Simulation summary

Calculations on Nb6PtAg (Pm-3, cubic) with HSE06 yield a theoretical band-gap energy of 0.0 eV.
Calculations on SC16 GaAs (Pa-3) with LDA (remark: doubtful: it includes the strain energy of another functional's geometry) yield a formation energy from the elements of -0.2 eV atom⁻¹. Experimentally, GaAs (F-43m) has a formation enthalpy of -17 kcal/mol, or -0.369 eV/atom (298 K).
Calculations on ordered Hg0.5Zn0.5Se0.75Te0.25 (Pm, monoclinic) with r2SCAN (remark: doubtful: the gap is so narrow that the bands may be inverted) yield an electron effective mass m* of 0.03 m_0.
With GLLB-SC, we obtain for chalcopyrite MgSiAs2 (I-42d) (+0.8% biaxial strain in the (100) plane) a theoretical band-gap energy of 2.3 eV. When unstrained MgSiAs2 (I-42d) is measured, the optical gap is 1.83 eV (at an unstated temperature).
With PBEsol, we obtain for MgTiO3 (R32) an average volume per atom of 11 Å³/atom. In the lab, MgTiO3 (R-3) shows a volume of 10.26 Å³/atom (diffraction).
With PBEsol, we obtain for CaBe2P2 (P-3m1, trigonal) (in the unit cell of SrBe2P2) a theoretical minimum direct band gap of 1.130 eV.
Calculations on ordered Ta1.75Nb0.25Pt (I4mm, tetragonal) with PBEsol yield a polycrystalline longitudinal sound velocity of 4.385 km/s, a S-wave velocity of the polycrystalline material of 2.122 km/s and an elastic Debye temperature θ_D of 277.1 K.
With mBEEF, we obtain for Ca2Zr3O8 (C2/m) a theoretical band-gap energy of 4.4 eV.
Calculations on AgMg4Zn (Cmmm, orthorhombic) with HSE06 yield a formation energy from the elements of -0.1 eV atom⁻¹.
With HSE06, we obtain for CaAgI5Br (P1, triclinic) an average volume per atom of 40 Å³/atom.
Calculations on CaLa2VO6 (R-3) with HSE06 yield a maximum local spin moment of 0.836 μB.
Calculations on NiAlGe (F-43m, cubic) (pressure: 12 GPa) with r2SCAN yield a lattice parameter along the a axis of 5.454 angstrom, a density of 6.483 g/cm3, a mean nearest-neighbor separation of 2.361 angstrom, a minimum first-shell coordination distance d_min of Al of 2.361 angstrom, a maximum first-shell bond length around aluminum of 2.361 angstrom and a relative volume variation of -7.158 %.
Calculations on Li2GeSe2Te (Imm2, orthorhombic) ((001)-plane biaxial strain: -1.5%) with r2SCAN yield a lattice parameter along the a axis of 4.065 angstrom, a b of 12.10 angstrom, a length of lattice vector c of 6.222 angstrom, a density of 4.037 g/cm3, a mean nearest-neighbor separation of 2.434 angstrom and a minimum first-shell coordination distance d_min of Te of 2.653 angstrom.
Calculations on LiCu3TiSe4 (P-43m, cubic) with WC yield a softest optical mode frequency at q = 0 (negative if unstable) of 66.00 cm-1.
Calculations on ordered Mg0.25Cd0.75Se0.25Te0.75 (P3m1, trigonal) with PBEsol yield an electron effective mass m* of 0.09 m_0.
With PBEsol, we obtain for CoCu (Amm2, orthorhombic) (remark: doubtful) a magnetization M of 0.8 μ_B/atom.